Calculations on TaTiGe2Si2 (F222) (lattice fixed to that of HfTiGe2Si2) with r2SCAN yield a theoretical band gap of 0.00 eV.
Calculations on ZrVN (P4/nmm) (lattice fixed to that of TaVN) with PBEsol yield a resistivity times mean free path, ρλ (along c) of 11.01 10⁻¹⁶ Ω m².
In experiments on ZnLa (Pm-3m), the band gap is 0 eV (B2, a metal, no gap). With PBEsol, we obtain for ZnLa (Pm-3m) a theoretical band gap of 0.00 eV.
Experiment gives unstrained HfN (Fm-3m) a density of 14 g/cm³. With PBEsol, we obtain for rock-salt HfN (Fm-3m) (-2.4% biaxial strain in the (110) plane) a density of 14.44 g/cm³, a mean distance to the nearest neighbour of 2.197 Å, a shortest distance from Hf to its first shell of neighbours of 2.197 Å, a longest distance from Hf to its first shell of neighbours of 2.245 Å and a strain normal to the (110) plane of 1.871 %.
With PBEsol, we obtain for TiNbCo6 (P-6m2) (remark: without LO-TO splitting) a highest zone-center phonon frequency of 308 cm-1.
Experimentally, unstrained TiB2 (P6/mmm) has a band gap of 0 eV (a metal, no gap). With RPBE, we obtain for hexagonal titanium diboride (-3% (0001) biaxial strain) a theoretical band gap of 0.00 eV.
Experiment gives unstrained BN (cubic, F-43m) a thermal conductivity of 6 W/(cm K), or 600 W/(m K) (300 K). Experiment gives unstrained BN (zincblende, F-43m) a thermal conductivity of 7.4 W/(cm K). Calculations on zinc-blende boron nitride (+3% (001) biaxial strain) with PET-OMat-S+D3(BJ) (machine-learned potential) yield a mean lattice thermal conductivity at 300 K of 615.1 W/(m K), a lattice thermal conductivity across the c axis at 300 K of 612.2 W/(m K), a lattice thermal conductivity along the c axis at 300 K of 620.8 W/(m K) and a mean lattice thermal conductivity at 300 K with a single isotope of each element of 1269 W/(m K).
Measurements on ScAs (Fm-3m) find a formation enthalpy of -268 kJ/mol (298 K, thermochemical tables). With LDA, we obtain for rock-salt ScAs (Fm-3m) a formation energy of -1.47 eV/atom.
Calculations on ordered In0.75Ga0.25Sb (P-43m) with LDA yield a theoretical band gap of 0.00 eV.
Measurements on Ga2O3 (C2/m) at ambient pressure find a volume of 10.44 Å³/atom (273 K, diffraction). With PBEsol, we obtain for α-gallia (at a pressure of 6 GPa) a volume of 9.5 Å³/atom.
Calculations on ordered Ge0.25Si0.75 (P-4m2) (-1.6% (001) biaxial strain) with r2SCAN yield an energy relative to the unstrained cell of 5.976 meV/atom and a mean in-plane stress, positive in tension of -2.935 GPa.
Experiment gives PtHg2 (P4/mmm) a = 4.68, c = 2.91 Å and a density of 15.6 g/cm³ (PtHg2 type, tetragonal, calculated from lattice parameters). Calculations on PtHg2 (P4/mmm) with PBEsol yield a lattice constant a of 4.746 Å, a lattice constant c of 2.927 Å, a density of 15.02 g/cm³ and a mean distance to the nearest neighbour of 2.788 Å.